Simulation summary

At the r2SCAN level, ordered Ga0.75Al0.25P0.25As0.75 in No. 25 (-3% equibiaxial strain in (001)) shows a total (electronic + ionic) dielectric constant of 12. At the r2SCAN+D3(BJ)-ATM level, K2PdO3 in No. 12 (remark: doubtful) shows a total (electronic + ionic) dielectric constant of 16. At the PBEsol level, Ba4Tl3InBiAs3 in No. 8 (remark: doubtful) shows a total (electronic + ionic) dielectric constant of 19. At the PBEsol level, Na2Li2Zn2Se3S in Cm (remark: doubtful) shows a total (electronic + ionic) dielectric constant of 11. At the r2SCAN level, monoclinic AgCNS (remark: doubtful: it relaxed to a cell whose proportions differ from the given one's by over 8%) shows a total (electronic + ionic) dielectric constant of 11. At the r2SCAN+D3(BJ) level, SrSc2O4 in No. 227 shows a total (electronic + ionic) dielectric constant of 18. According to PBEsol, ordered In0.25Ga0.5Al0.25As0.25P0.75 in No. 8 (remark: doubtful) has a total (electronic + ionic) dielectric constant of 13. According to PBEsol, Na2CdZrO4 in No. 82 has a total (electronic + ionic) dielectric constant of 7. At the PBEsol level, MgAl2O4 spinel in Fd-3m shows a total (electronic + ionic) dielectric constant of 8. When MgAl2O4 (Fd-3m) is measured, the static permittivity is 8.75 (microwave dielectric measurement). According to PBEsol, RbMgSb in No. 129 (remark: doubtful) has a total (electronic + ionic) dielectric constant of 12. According to PBEsol, La2Y2O4TeSe in No. 38 (-2% equibiaxial strain in (001)) has a total (electronic + ionic) dielectric constant of 22. According to PBEsol, ordered Cs0.5Rb1.5Se in No. 115 has a total (electronic + ionic) dielectric constant of 6. According to PBEsol, MgZn3Se3Te in Amm2 (+3% biaxial strain in the (001) plane, other dimensions held) (remark: doubtful) has a total (electronic + ionic) dielectric constant of 11. At the r2SCAN level, MgHfIrTl in No. 216 (cell parameters taken from MgHfIrAl) shows a total (electronic + ionic) dielectric constant of 27. According to PBEsol, ordered Cd0.8Zn0.2S0.8Se0.2 in No. 160 (remark: doubtful) has a total (electronic + ionic) dielectric constant of 10. At the PBEsol level, K4ZnSb2 in No. 166 (+1% equibiaxial strain in (10-10)) (remark: doubtful) shows a total (electronic + ionic) dielectric constant of 9. At the LDA+U level, Zn6TiO8 in No. 225 shows a total (electronic + ionic) dielectric constant of 21. According to r2SCAN, ordered KBa0.5Sr0.5Sb in No. 115 has a total (electronic + ionic) dielectric constant of 9. According to r2SCAN, Rb2HOBr in No. 11 has a total (electronic + ionic) dielectric constant of 6. According to PBEsol, Al4CS4 in Cmc21 has a total (electronic + ionic) dielectric constant of 10. At the r2SCAN level, NaCuC2 in No. 123 (uniaxial strain ε = +1% along [100]) (remark: doubtful) shows a total (electronic + ionic) dielectric constant of 6. At the r2SCAN level, MgAl2Se4 in P-42m shows a total (electronic + ionic) dielectric constant of 8. According to PBEsol, CaZrO3 in No. 148 has a total (electronic + ionic) dielectric constant of 15. As measured, CaZrO3 (perovskite, Pnma) has a static permittivity of 28 (ceramic, approximate). According to PBEsol, Al2S2Te in I41md has a total (electronic + ionic) dielectric constant of 8.